Within DFT (r2SCAN), Cu5Ga (Cmmm) (+1% biaxial strain in the (001) plane) (remark: without LO-TO splitting) is found to have a highest Γ-point phonon frequency of 236 1/cm. Within HSE06+D3(BJ), rhombohedral LiCuHfBr6 (R3) (strained +0.75% in shear between [1-100] and [0001]) (remark: without LO-TO splitting) is found to have a highest Γ-point phonon frequency of 264 1/cm. Within DFT-PBEsol, β-MoB (remark: without LO-TO splitting) is found to have a highest Γ-point phonon frequency of 702 1/cm. Within MACE-MPA-0+D3(BJ) (machine-learned potential), chalcopyrite CdGeAs2 (remark: without LO-TO splitting) is found to have a highest Γ-point phonon frequency of 251 1/cm. Measurements on it find a highest zone-centre phonon of 274 cm⁻¹ (at room temperature, by Raman scattering, on a slice of an ingot). Within BEEF-vdW, monoclinic HfSe2Br2 (C2/m) (remark: without LO-TO splitting) is found to have a highest Γ-point phonon frequency of 305 1/cm. Within DFT (r2SCAN), orthorhombic CsHO (Cmc2_1) (remark: doubtful: two programs disagree under PBEsol; without LO-TO splitting) is found to have a highest Γ-point phonon frequency of 3623 1/cm. Within DFT (r2SCAN), rhombohedral CaIn2TiO6 (R3) (under an applied pressure of 3 GPa) (remark: without LO-TO splitting) is found to have a highest Γ-point phonon frequency of 658 1/cm. Within DFT-PBEsol, tetragonal Ag2CuSbS4 (I-42m) (remark: without LO-TO splitting) is found to have a highest Γ-point phonon frequency of 310 1/cm. Within hybrid DFT (HSE06), tetragonal SrTiPt2Ga (I-4m2) ((001) plane strained biaxially by -1%) (remark: without LO-TO splitting) is found to have a highest Γ-point phonon frequency of 240 1/cm. Within DFT (r2SCAN), rhombohedral Sr2RuGa (R3m) (under an applied pressure of 1.5 GPa) (remark: without LO-TO splitting) is found to have a highest Γ-point phonon frequency of 257 1/cm. Within hybrid DFT (HSE06), Sc3TiIn4 (I4/mmm) (remark: without LO-TO splitting) is found to have a highest Γ-point phonon frequency of 248 1/cm. Within DFT (r2SCAN), hexagonal YAgAs (P6_3/mmc) (remark: without LO-TO splitting) is found to have a highest Γ-point phonon frequency of 208 1/cm. Within DFT (r2SCAN), HfNbMn2 (P4/mmm) (remark: without LO-TO splitting) is found to have a highest Γ-point phonon frequency of 271 1/cm. monoclinic Ca2LaTaO6 (C2/m) was studied in DFT-PBEsol (remark: without LO-TO splitting), where its highest Γ-point phonon frequency equals 762 1/cm. cubic Ca2AlTaO6 (Fm-3m) (fixed Sr2AlTaO6 cell) was studied in SevenNet-0+D3(BJ) (machine-learned potential) (remark: without LO-TO splitting), where its highest Γ-point phonon frequency equals 878 1/cm. Within rVV10, monoclinic TlGaSSe (C2/m) (remark: without LO-TO splitting) is found to have a highest Γ-point phonon frequency of 282 1/cm. triclinic C2INO (P-1) (fixed C2BrNO cell) was studied in rVV10 (remark: without LO-TO splitting), where its highest Γ-point phonon frequency equals 2188 1/cm. tetragonal LaBiO4 (I4_1/a) was studied in DFT (r2SCAN) (remark: without LO-TO splitting), where its highest Γ-point phonon frequency equals 629 1/cm. ZnHgS2 (Pmn21) (+1.5% biaxial strain in the (001) plane, other dimensions held) was studied in PET-OMAD-S (machine-learned potential) (remark: without LO-TO splitting), where its highest Γ-point phonon frequency equals 309 1/cm. Within PET-MAD-S 1.6+D3(BJ) (machine-learned potential), tetragonal BeZnGe2As4 (I-4) (remark: without LO-TO splitting) is found to have a highest Γ-point phonon frequency of 521 1/cm. monoclinic ZrTiBr8 (P2) (fixed HfZrBr8 cell) was studied in rVV10 (remark: without LO-TO splitting), where its highest Γ-point phonon frequency equals 321 1/cm. Within DFT-PBEsol, monoclinic Be3ZnSeTe3 (Pm) ((100) plane strained biaxially by +2%) (remark: without LO-TO splitting) is found to have a highest Γ-point phonon frequency of 508 1/cm. Within hybrid DFT (HSE06), orthorhombic TaRhPdAg (Pmmm) (remark: without LO-TO splitting) is found to have a highest Γ-point phonon frequency of 230 1/cm. cubic SrAl2O4 (Fd-3m) was studied in rigid-ion Morse (force field) (remark: without LO-TO splitting), where its highest Γ-point phonon frequency equals 968 1/cm.